DD-r2SCANH predicts that Ba2 O6 Ta1 Y1 [I4/m, No. 87] has a computed bandgap of 5.88 eV. As measured, Ba2 O6 Ta1 Y1 (Fm-3m) has a band gap of 4.6 eV (powder, diffuse reflectance).

DFT-HSE06 predicts that a (110) slab of Ca1 N2 Si1 [I-42d, No. 122] (7.4 Å film) has a computed bandgap of 3.71 eV. When bulk Ca1 N2 Si1 (Pbca) is measured, the optical gap is 4.5 eV (at an unstated temperature, by diffuse reflectance).

HSEsol predicts that Mg1 Mn1 O6 Sc2 [R-3, No. 148] has a computed bandgap of 4.08 eV.

BEEF-vdW gives B2 Ir2 Tb1 [Fddd, No. 70] a computed bandgap of 0.00 eV.

HSE03+SOC gives Ag1 In1 La1 Mg1 [F-43m, No. 216] a computed bandgap of 0.00 eV.

vdW-DF-cx gives a sheet of Bi2O2ClBr [P4mm] (2 layers) a computed bandgap of 2.36 eV.

DFT-HSE06 gives a (110) slab of Ag2 Al1 Cu1 [P4mm, No. 99] (4.3 Å film) a computed bandgap of 0.00 eV.

r2SCAN+SOC gives a (110) slab of Mg2 N3 Ta1 [C2/c, No. 15] (5.0 Å film) a computed bandgap of 2.30 eV.

r2SCAN+SOC gives a (0001) slab of Ag1 Pt2 Te3 [P-3m1, No. 164] (5.2 Å film) a computed bandgap of 0.49 eV.

DFT-r2SCAN gives a (110) slab of Co2 Ga1 Ge1 [Fm-3m, No. 225] (6.1 Å film) a computed bandgap of 0.00 eV.

DFT-HSE06 predicts that Mg1 S2 Sc1 [R-3m, No. 166] has a computed bandgap of 0.00 eV.

DFT-PBEsol predicts that a (0001) slab of Mo2 Ta2 W3 [R-3m, No. 166] (12.9 Å film) has a computed bandgap of 0.00 eV.

DFT-HSE06 gives the (001) surface of Ba2SrS3 [Immm] (13.2 Å film) a computed bandgap of 3.01 eV.

DFT-HSE06 gives a (11-20) slab of F6 K1 Pt1 [R-3m, No. 166] (11.4 Å film) a computed bandgap of 0.00 eV.

DFT-PBEsol predicts that the (010) surface of Nb5Co [Cmmm] (13.3 Å film) has a computed bandgap of 0.00 eV.

DFT-PBEsol gives Co3 Sc2 Si1 [P63/mmc, No. 194] a computed bandgap of 0.00 eV.